DFT results

At the LAK level, I replacing S in 1T-hafnium disulfide (P-3m1, no. 164) (1-in-18 doping, with -3% equibiaxial strain parallel to (0001)) (remark: doubtful: it includes the strain energy of another functional's geometry) shows an energy of substitution of 1.55 eV.
At the HSE06@PBE level, a two-dimensional (2D) nanosheet of monoclinic MoTeSe (C2/m, no. 12) (1L) shows an electron affinity (EA) of 3.35 eV.
According to LDA (VWN), ZrSnS4 (C2/m) has a N(E) within ~0.2 eV of EF of 0.125 states/eV per atom.
At the r²SCAN+rVV10 level, a neutral vacant O site (site 1 of 3) in orthorhombic CrO3 (chromium trioxide) (Ama2, no. 40) (periodic cell with 32 atoms) shows a mean radial displacement of the defect's first coordination shell (positive outward) of 1.241 Å and a largest displacement of a host atom of 1.264 Å.
According to GW (G0W0@PBE), Ga4As3P (P-43m) has a calculated bandgap energy of 1.22 eV. Measurements on Ga4As3P (alloy, F-43m) find a band gap of 1.72 eV (film, photoluminescence).
According to AM05, trigonal Al3Ru2Co (P-3m1, no. 164) (remark: doubtful) has a N(E) within ~0.4 eV of EF of 0.619 states/eV per atom.
At the PBE+D3(BJ) level, a two-dimensional (2D) nanosheet of orthorhombic ordered W0.5Mo0.5Te2 (Pmn2_1, no. 31) (2L) shows an avg. NN distance rNN of 2.740 Å, a height difference Δz between the highest and lowest atoms of 10.98 Å and a mean interlayer d-spacing of 6.824 Å.
At the SevenNet-l3i5 (machine-learned potential) level, Zn replacing Al (next to 8 Al, 2 Nb and 2 Ta) in monoclinic ordered Ta0.5Nb0.5Al3 (C2/m, no. 12) (1/18 substitution) shows an energy of substitution of 0.47 eV.
At the PW91 level, a two-dimensional (2D) nanosheet of NbS2 (niobium disulfide) shows a work function Φ of 5.29 eV.
At the r²SCAN+SOC level, HfZrTi2Si8 (C2) shows a N(E) within ~0.4 eV of EF of 0.247 states/eV per atom.
According to DFT (LDA), trigonal ZnCoOS (11-20) (P3m1, no. 156) (thickness t = 6.9 Å) has a N(E) within ~0.2 eV of EF of 0.733 states/eV per atom, a near-EF spin polarization of -86.21 % and a largest single-site spin moment (m_max) of 2.382 Bohr magnetons.
According to LDA (VWN), a neutral N vacancy (site 3 of 3) in Sc6In2GaN9 (P-31m) (36-atom cell) has a calculated max. energy gap near EF of 0.445 eV and a calculated highest occupied to lowest unoccupied eigenvalue gap of 0.000 eV.